| formula | symmetry | system | method | remark | result | measured |
|---|---|---|---|---|---|---|
| Cd3Zn2Te5 | Imm2 | - | DFT-r2SCAN | - | a-axis length 4.496 angstrom; b-axis lattice constant 22.66 angstrom; lattice parameter c 6.363 angstrom | - |
| ordered Ge$_{0.625}$Si$_{0.375}$ | P1, no. 1 | - | GFN1-xTB (tight binding) | - | calculated largest gap near E$_F$ 0.284 eV; calculated electronic gap between occupied and empty levels 0.284 eV | - |
| ordered Sn$_{0.5}$Ge$_{0.25}$Si$_{0.25}$O$_2$ | C2, no. 5 | - | DFT-PBEsol | - | ΔH$_f$ -1.82 eV atom⁻¹ | - |
| intermetallic IrCo(11$\bar{2}$0) | R$\bar{3}$m, no. 166 | d$_{slab}$ = 8.0 Å | WC | not the ground state; doubtful: it includes the strain energy of another functional's geometry | surface energy γ 2.94 J/m2 | - |
| SiGeS2Se2 | P1 | - | PET-OMAD-S+D3(BJ) (machine-learned potential) | - | ΔH$_f$ -0.44 eV atom⁻¹ | - |
| tungsten trisulfide | P4/ncc, no. 130 | neutral tungsten monovacancy (V$_{\mathrm{W}}$), supercell of 32 atoms, under tungsten-rich conditions | DFT-PBE | - | ΔE$_f$ 3.26 eV | - |
| lanthanum yttrium aluminum oxide LaY$_3$Al$_4$O$_{12}$ | Im$\bar{3}$m, no. 229 | - | r²SCAN+D3(BJ)-ATM | doubtful: the cell and its end members may not have kept one structure | E$_{mix}$ (ref. LaAlO$_3$ and YAlO$_3$, both Pm$\bar{3}$m) 4.266 meV per atom | - |
| FeSi-type cobalt monosilicide | - | iron substituting for cobalt (Fe$_{\mathrm{Co}}$), 12.5% Fe substitution | DFT-PBEsol | - | calculated electronic gap between occupied and empty levels 0.000 eV | - |
| silver(111) | Fm$\bar{3}$m, no. 225 | d$_{slab}$ = 9.6 Å | DFT-PBE | - | calculated energy gap 0.00 eV | bulk Ag (Fm-3m): band gap = 0 eV (a metal, no gap) |
| zincblende cadmium selenide | F$\bar{4}$3m, no. 216 | - | HSE06@PBE | - | calculated largest gap near E$_F$ 1.370 eV; calculated electronic gap between occupied and empty levels 1.370 eV | band gap = 1.7 eV (zincblende, 300 K) |
| NaCl-type indium arsenide(001) | - | d$_{slab}$ = 16.9 Å | rSCAN | doubtful: it includes the strain energy of another functional's geometry | surface energy γ 0.39 J/m2 | InAs (F-43m): surface energy = 0.43 J/m² (single crystal, (110) face, indentation) |
| ZrGe$_2$Si$_3$N$_8$ | C2/m, no. 12 | - | rSCAN | doubtful: it includes the strain energy of another functional's geometry | ΔH$_f$ -0.68 eV atom⁻¹ | - |
| yttrium scandium nitride YSc$_4$N$_5$ | C2/m, no. 12 | carbon substituting for nitrogen (C$_{\mathrm{N}}$) (next to 6 Sc), sublattice concentration 1/15 | PBE0 | - | calculated largest gap near E$_F$ 0.547 eV; calculated electronic gap between occupied and empty levels 0.000 eV | - |
| intermetallic TiTa(010) | Cmmm, no. 65 | d$_{slab}$ = 18.6 Å | vdW-DF-cx | - | DOS near E$_F$ (about ±0.2 eV) 1.800 states/eV per atom | - |
| tin germanide SnGe$_2$ | P3m1, no. 156 | indium substituting for germanium (In$_{\mathrm{Ge}}$) (next to 4 Ge), sublattice concentration 1/16 | DFT-r2SCAN | - | DOS near E$_F$ (about ±0.4 eV) 0.135 states/eV per atom | - |
| indium(110) | Im$\bar{3}$m, no. 229 | d$_{slab}$ = 15.8 Å | DFT-PBEsol | - | calculated energy gap 0.00 eV | bulk In (I4/mmm): band gap = 0 eV (a metal, no gap) |
| Al$_6$Te$_2$SSe$_3$ | - | atomically thin sheet | HSEsol | doubtful | conduction band minimum below the vacuum level 3.55 eV | - |
| Si$_3$CGe$_2$(100) | I$\bar{4}$m2, no. 119 | d$_{slab}$ = 5.4 Å | SevenNet-0 (machine-learned potential) | - | surface energy γ 0.84 J/m2 | - |
| sodium indium sulfide NaInS$_2$ | R$\bar{3}$m, no. 166 | selenium substituting for sulfur (Se$_{\mathrm{S}}$), sublattice concentration 1/14 | HSE06@PBE | - | calculated largest gap near E$_F$ 2.659 eV; calculated electronic gap between occupied and empty levels 2.659 eV | undoped NaInS2 (R-3m): band gap = 2.3 eV |
| ordered MoS$_{1.5}$Se$_{0.5}$ | Pmn2$_1$, no. 31 | neutral antisite sulfur on the selenium sublattice (S$_{\mathrm{Se}}$), supercell size: 24 atoms | GFN1-xTB (tight binding) | doubtful: it relaxed to a cell whose proportions differ from the given one's by over 8% | calculated largest gap near E$_F$ 0.794 eV; calculated electronic gap between occupied and empty levels 0.794 eV | MoS1.5Se0.5 (alloy, P63/mmc): optical gap = 1.79 eV (1 layer, photoluminescence) |
| LiBi | P4/mmm | (110) surface, 9.4 Å film | AM05 | doubtful | surface energy γ 0.50 J/m2 | - |
| intermetallic LiPt | - | (11$\bar{2}$0) surface slab, approx. thickness 8 Å, Ag instead of the outermost Li | DFT-PBE | - | mean nearest-neighbor separation 2.582 angstrom; geometric thickness (center to center of the outermost atoms) 7.583 angstrom; substituent–host NN distance in the slab 2.678 angstrom | - |
| ordered Mg$_{0.25}$Cd$_{0.75}$O | Pm, no. 6 | - | DFT-r2SCAN | - | mass density 5.811 g/cm³; mean nearest-neighbor separation 2.097 angstrom; a-axis length 6.087 angstrom; b-axis lattice constant 3.467 angstrom; lattice parameter c 11.68 angstrom; ∠(a, c) of the conventional cell 99.33 ° | - |
| ZrTiPt2Sn2 | R3m | neutral Pt-on-Ti antisite, 24-atom cell | DFT-HSE06 | - | calculated largest gap near E$_F$ 0.720 eV; calculated electronic gap between occupied and empty levels 0.080 eV | - |